Computed values

| compound | space group | system | method | remark | result | experiment |
|---|---|---|---|---|---|---|
| AlIn2N5Sc2 | R3m, #160 | uniaxially strained by -2.25% along [0001], zero transverse strain | PET-OMAD-S (machine-learned potential) | - | elastic strain energy 7.224 meV atom⁻¹; σ_uniaxial (tensile > 0) -9.328 GPa | - |
| Ge3Pb2Sn5 | Cm, #8 | - | revTPSS | - | volume per atom 32.0 Å3/atom | - |
| AgMgNSr | F-43m, #216 | - | PET-OMat-S (machine-learned potential) | - | heat of formation 0.31 eV atom⁻¹ | - |
| SnO2 (tin dioxide) | P6_222, #180 | - | HSE03 | - | theoretical minimum direct band gap 3.485 eV | SnO2 (rutile, P42/mnm): band gap 3.8 eV (powder, UV-vis-NIR diffuse reflectance) |
| ScNbO4 (scandium niobate) | P-4m2, #115 | at 8 GPa | rev-vdW-DF2 | - | volume per atom 10.3 Å3/atom | - |
| AgCo2 | P-3m1, #164 | - | EAM (force field) | - | c44 46.04 GPa; Voigt-Reuss-Hill Poisson ratio ν_VRH 0.349; isotropic aggregate VP 4.877 km s⁻¹; transverse elastic wave velocity in the polycrystal 2.348 km s⁻¹; Debye temperature from elastic constants 331.2 K | - |
| STe2Zn3 | P3m1, #156 | - | PET-OMat-S (machine-learned potential) | - | shear modulus (VRH average) 23.93 GPa; Young's modulus (Voigt–Reuss–Hill average) 61.57 GPa; c11 84.68 GPa; c12 32.63 GPa; c13 25.27 GPa; c33 97.22 GPa | - |
| FeH4Rb | P4/mmm, #123 | - | DFT (PBEsol) | not the ground state | density of states within about 0.4 eV of the Fermi energy 0.746 states/eV per atom; largest atomic spin magnetic moment 1.484 Bohr magnetons | - |